First-principles data

Compound, Symmetry, Case, Method, Remark, Result, measured
Sr16V7MoO32, No. 12, -, HSEsol, -, heat of formation -2.95 eV atom⁻¹, -
Mo3Ni3N, No. 227, -, r2SCAN+rVV10, the magnetic order is undecided, magnetic moment 0.00 μB/atom, -
BaSr4O5, No. 12, -, DFT (r2SCAN), -, Wulff shape elongation 1.01; flatness of the equilibrium crystal shape 1.003; fraction of the Wulff shape covered by the predominant {hkl} family 67 %; surface energy weighted by Wulff facet area fractions 0.55 J/m2; energy of formation for a particle 5 nanometres in size -2.823 eV atom⁻¹; equilibrium morphology sphericity 0.81, -
La16IrPd31B32C16, I-42m, -, DFT (r2SCAN), -, ρ 8.05 g cm⁻³; E_hull (compound itself excluded from the hull) 28 meV atom⁻¹; cohesive energy of the solid 5.97 eV atom⁻¹; density of states at the Fermi level 0.37 per eV per atom, -
half-Heusler HfCoBi, -, "(111) surface, no spin", DFT (r2SCAN), may be polar, specific surface energy 1.72 J/m2, -
BaMg3GeN4, No. 2, carriers: electrons, hybrid DFT (HSE06), -, "minimum vertical separation between the two lowest conduction bands near the CBM (HSE06, up to 5 eV) 0.16 eV", -
Pt5CdAs, No. 123, -, DFT (r2SCAN), -, magnetic moment 0.00 μB/atom, -
FeGe (iron germanide), No. 12, -, DFT (r2SCAN), -, "maximum local moment m_max 2.55 μ_B; saturation magnetisation μ_0M_s 0.93 T; absolute DOS spin polarization at EF 23 %; lowest energy among non-FM spin configurations, referenced to FM 29 meV per magnetic atom", "ordered moment 0.8 μB (monoclinic (CoGe type), for Fe, 20 K, 2c site, average over incommensurate modulation); FeGe (cubic B20, P213): saturation moment per atom 0.5 μB"